Computed values

compound	symmetry	system	method	remark	result	experiment
In$_2$P$_2$Sr(11$\bar{2}$0) surface	R$\bar{3}$m	4.1 Å film	SOGGA	doubtful: it includes the strain energy of another functional's geometry	specific surface energy 0.65 J m-2	-
Cr$_6$PdRh	Pm$\bar{3}$	-	PET-OMat-S (machine-learned potential)	-	energy of mixing ΔE$_{mix}$ (reference states: Cr$_3$Rh and Cr$_3$Pd, both in space group Pm$\bar{3}$n) 0.229 meV per atom	-
GeHf$_4$Si$_3$Ti$_2$	Amm2	-	PET-OMat-S (machine-learned potential)	-	ΔE$_f$ -0.77 eV atom⁻¹	-
Cr$_2$F$_8$MnZn(100) surface	C2/m	10.2 Å film	PBEsol	not the ground state	largest atomic spin magnetic moment 4.293 Bohr magnetons	-
Fe$_5$NbV$_4$(110) surface	P4/mmm	7.9 Å film	r2SCAN	doubtful	specific surface energy 2.42 J m-2	-
SSiTe	P2$_1$/c	-	MS0	doubtful: it includes the strain energy of another functional's geometry	ΔE$_f$ -0.33 eV atom⁻¹	-
Hf$_2$Ir(001) surface	I4/mmm	20.8 Å film	r2SCAN	-	DOS near E$_F$ (about ±0.2 eV) 0.667 states/eV per atom	-
CoRu$_2$Si$_3$Ti$_3$	Amm2	-	SevenNet-0 (machine-learned potential)	-	cell volume per atom 13.9 Å³/atom	-
AgAu$_5$In$_2$	C2	-	PBEsol	doubtful: the cell and its end members may not have kept one structure	energy of mixing ΔE$_{mix}$ (reference states: Ag$_3$In and Au$_3$In, both in space group I4/mmm) -15.03 meV per atom	-
InGaAl3As5	Cm	neutral As vacancy (site 2 of 5), 30-atom cell	HSE06	doubtful: a missing or small moment may come from starting with too little spin, or none	calculated widest gap in the density of states around E$_F$ 1.033 eV; net spin magnetization integrated over the cell 0.000 Bohr magnetons; largest atomic spin magnetic moment 0.000 Bohr magnetons	-
MgSc$_4$Y(110) surface	P4/mmm	9.4 Å film	r2SCAN+D3(BJ)+SOC	-	electron work function 2.98 eV	-
ordered Ta$_{0.5}$Nb$_{0.5}$B	P4/mmm	-	MS-PBEl	-	cell volume per atom 12.1 Å³/atom	-
ZrNbN2	P63mc	-	LDA	doubtful: it includes the strain energy of another functional's geometry	ΔE$_f$ -1.67 eV atom⁻¹	-
VSn3SSe7	Cm	sheet, 1 layer	rVV10	-	cleaving energy 0.38 J m-2	-
Ba$_2$Bi$_2$Sn(001) surface	Immm	15.3 Å film	mBEEF	-	electron work function 1.62 eV	-
Ga6P5As	P31m	C substituting for P (site 1 of 2), 1 in 15	r2SCAN+D3(BJ)	doubtful	substitution energy E$_{sub}$ 2.77 eV	-
Sc4PdNi2Zn	R-3m	(10-10) surface, 3.9 Å film	HSE06	-	electron work function 2.91 eV	-
C$_3$Mo$_2$Ti$_2$	R$\bar{3}$m	neutral C vacancy (next to 3 Mo and 3 Ti), 28-atom cell, from the pure elements	PBEsol	-	formation energy 1.87 eV	-
Ag$_2$Au$_3$Bi$_3$	P6$_3$/mcm	In-for-Ag substitution, 1 in 8	r2SCAN-L	doubtful: it includes the strain energy of another functional's geometry	substitution energy E$_{sub}$ -0.10 eV	-
CaMg4Sn3	P4/mmm	Cd substituting for Mg, 6.25% Cd	LDA	-	DOS near E$_F$ (about ±0.4 eV) 0.253 states/eV per atom	-
Ga3Al2As3Sb2	Cm	(010) surface, 6.2 Å film	r2SCAN+rVV10	-	calculated band gap 0.35 eV	-
BaNiO2	P3121, No. 152	-	rigid-ion Morse (force field)	-	cell volume per atom 17.3 Å³/atom	BaNiO2 (Cmcm): volume = 15.66 Å³/atom (diffraction)
Ca$_2$Pb	Pnma	neutral Cu at an interstitial site, 24-atom cell	PBEsol+D3(BJ)	-	calculated energy separation between the highest filled and lowest empty states 0.000 eV	-
Ag$_3$Te	Pm$\bar{3}$m	Au-for-Ag substitution, 1 in 24	MS-PBEl	doubtful: it includes the strain energy of another functional's geometry	substitution energy E$_{sub}$ 0.11 eV	-
C$_2$Ge$_6$Si$_7$Sn	Imm2	neutral antisite Sn on the Si sublattice (next to 4 Ge), 32-atom cell	HSE06	-	DOS near E$_F$ (about ±0.4 eV) 0.131 states/eV per atom	-
Ge$_3$InIr$_4$Sr$_2$	C222	-	r2SCAN	-	unit-cell parameter a 6.069 angstrom; unit-cell edge length b 6.076 angstrom; lattice parameter c 10.57 angstrom	-
CaZnSn	P63mc	(10-10) surface, 8.0 Å film	r2SCAN	-	electron work function 4.12 eV	-
NbSnTa(110) surface	I4mm	12.4 Å film	r2SCAN	-	electron work function 4.40 eV	-
CoPdY$_4$	C2/c	-	r2SCAN+rVV10	-	ΔE$_f$ -0.30 eV atom⁻¹	-
Pd15CuIn4	P4/mmm	neutral Pd vacancy (site 6 of 6), 40-atom cell, from the pure elements	PBEsol	-	formation energy 1.20 eV	-
CaPt$_2$SiZn	P4/nmm	neutral Pt vacancy (5-fold site), 30-atom cell	PBEsol	-	DOS near E$_F$ (about ±0.4 eV) 0.484 states/eV per atom	-
Al$_5$Co$_2$Ni$_2$Pt	P4mm	neutral Al vacancy (next to 4 Co and 4 Ni), 40-atom cell, from the pure elements	MACE-MPA-0 (machine-learned potential)	-	formation energy 2.81 eV	-